First-principles data

| Compound | Symmetry | Case | experiment | Theory | Remark | Result |
|---|---|---|---|---|---|---|
| LiNbWO6 | R3 | - | - | PBE | - | lowest zone-center optical phonon frequency (negative if imaginary) 113.2 cm^-1; orientationally averaged electronic relative permittivity ε_r,∞ 5.674; orientationally averaged refractive index in the long-wavelength limit 2.382; birefringence n_∥ − n_⊥ relative to the optic axis -0.072 |
| WAs₂O₇ | P2₁/c, No. 14 | - | - | PBE | - | hole eff. mass (directional harmonic avg.) 2.046 m₀ |
| NiPdGe₂ | P2₁/m, No. 11 | - | - | PBEsol | - | density of electronic states g(E) within roughly 0.2 eV on either side of the Fermi level 0.350 states/eV per atom |
| GaIn₃As₂Sb₂ | P-4m2, No. 115 | +1.5% biaxial strain in the (001) plane | - | PBE | - | V/N 31.8 Å³/atom |
| Cu₅YBa₂S₆ | C2/m, No. 12 | - | - | PBE | - | effective mass of electrons 0.57 m₀ |
| Cd₃Mg₅Se₈ | P222, No. 16 | - | - | WC | without LO-TO splitting | highest-frequency Γ mode without LO–TO splitting 328 cm^-1 |
| CaKCO₃F | P-6m2, No. 187 | -1% biaxial strain in the (0001) plane | - | r2SCAN | - | effective mass of electrons 0.61 m₀ |
| Sn₂ZnMg₃O₈ | R-3m, No. 166 | +1.6% uniaxial strain along [0001], other dimensions held | - | PBEsol | - | nearest-neighbor distance averaged over all atoms 2.017 Å; shortest O nearest-neighbour distance 1.985 Å; first-shell O bond distance (max.) 2.111 Å |
| NbMo₂TiS₈ | P3m1, No. 156 | -1% biaxial strain in the (0001) plane | - | GFN1-xTB (tight binding) | - | V/N 16.9 Å³/atom |
| PbTl | R-3m, No. 166 | - | - | PBEsol | - | DOS(E_F) 0.455 states/eV per atom; Fermi-surface average of v_F 11.78 10⁵ m/s; G_VRH 7.35 GPa; VRH Young's modulus 20.70 GPa; elastic stiffness constant C11 51.84 GPa; elastic stiffness constant C12 32.81 GPa |
| NbHfC₂ | P4/mmm, No. 123 | - | - | PBEsol | - | elastic stiffness constant C13 110.1 GPa; elastic stiffness constant C33 653.9 GPa; elastic stiffness constant C44 181.1 GPa; ν_VRH 0.205; longitudinal sound velocity v_l (polycrystalline) 7.333 km/s; shear sound speed (polycrystalline) 4.466 km/s |
| Al₂Ga₆P₇As | P3m1, No. 156 | +2.25% biaxial strain in the (0001) plane | - | WC | - | effective mass of electrons 0.17 m₀ |
| Zr2Mo2C3Si | P63mc | -3% uniaxial strain along [0001] | - | PBEsol | - | V/N 12.5 Å³/atom |
| GeSiN₂O | P2₁, No. 4 | +2% uniaxial strain along [010] | - | PET-OMAD-S (machine-learned potential) | - | V/N 13.1 Å³/atom |
| InCsCl₄ | P4₂/nmc, No. 137 | -1.5% biaxial strain in the (001) plane | - | HSE06@PBE | - | computed VBM–CBM gap 5.17 eV |
| Mo₄Te₃S₅ | Cm, No. 8 | -0.5% biaxial strain in the (100) plane | - | GLLB-SC | - | computed direct gap E_g,dir 1.153 eV |
| Al₄As₃P | P3m1, No. 156 | - | - | SevenNet-l3i5+D3(BJ) (machine-learned potential) | - | formation energy -0.47 eV/atom |
| nitratine (NaNO₃) | - | +1% uniaxial strain along [11-20], other dimensions held | - | PBE | doubtful | hole eff. mass (directional harmonic avg.) 7.285 m₀ |
| B1 AlN | - | - | AlN (F-43m): highest zone-centre phonon = 646 cm⁻¹ (film, infrared spectroscopic ellipsometry) | MACE-MPA-0 (machine-learned potential) | without LO-TO splitting | highest-frequency Γ mode without LO–TO splitting 412 cm^-1 |
| GeSiO₄ | Cmmm, No. 65 | -2.4% uniaxial strain along [100] | - | HSE03 | - | computed VBM–CBM gap 4.54 eV |
| Mo₃W₄ | Fmmm, No. 69 | +1% biaxial strain in the (001) plane, other dimensions held | - | PET-OMat-S (machine-learned potential) | - | total energy per atom referenced to zero strain 6.187 meV/atom; mean in-plane normal stress in the tension-positive convention 6.013 GPa |
| Ni | Fm-3m | - | Debye temperature = 440 K (calorimetric, fit at T near theta/2) | r2SCAN | - | Debye temperature (elastic) 513.7 K |
| CdPbSe₂ | R3m, No. 160 | - | - | revPBE | - | V/N 36.0 Å³/atom |
| Al₂PtTi | Fm-3m, No. 225 | - | - | LDA | - | magnetic moment 0.48 μB per atom |
| TaLuO₄ | P2₁, No. 4 | - | - | LDA | doubtful: it includes the strain energy of another functional's geometry | formation energy -3.69 eV/atom |
| rock-salt HgS | Fm-3m | - | - | r2SCAN | - | density of electronic states g(E) within roughly 0.2 eV on either side of the Fermi level 0.410 states/eV per atom; Fermi-surface average of v_F 5.144 10⁵ m/s; G_VRH 15.77 GPa; VRH Young's modulus 44.30 GPa; elastic stiffness constant C11 87.54 GPa; elastic stiffness constant C12 72.03 GPa |
| ScNbN2Br2 | - | sheet | - | PBEsol | - | computed direct gap E_g,dir 0.780 eV |
| CuAgCl₂ | P3m1, No. 156 | +2.4% biaxial strain in the (0001) plane | - | MACE-MPA-0+D3(BJ) (machine-learned potential) | without LO-TO splitting | highest-frequency Γ mode without LO–TO splitting 250 cm^-1 |
| Ni₂PdPt | I4/mmm, No. 139 | - | - | SevenNet-0 (machine-learned potential) | - | elastic stiffness constant C44 94.55 GPa; ν_VRH 0.373; longitudinal sound velocity v_l (polycrystalline) 4.699 km/s; shear sound speed (polycrystalline) 2.112 km/s; Debye temperature (elastic) 299.0 K |
| Pb₂CGe | R3m, No. 160 | - | - | LAK | - | density of electronic states g(E) within roughly 0.2 eV on either side of the Fermi level 0.240 states/eV per atom; Fermi-surface average of v_F 5.658 10⁵ m/s |
| Ni₆CoPt | P4/mmm, No. 123 | - | - | r2SCAN | - | magnetic moment 0.88 μB per atom |
| Pt | Fm-3m, No. 225 | - | volume = 15.09 Å³/atom (diffraction) | r2SCAN | - | V/N 15.3 Å³/atom |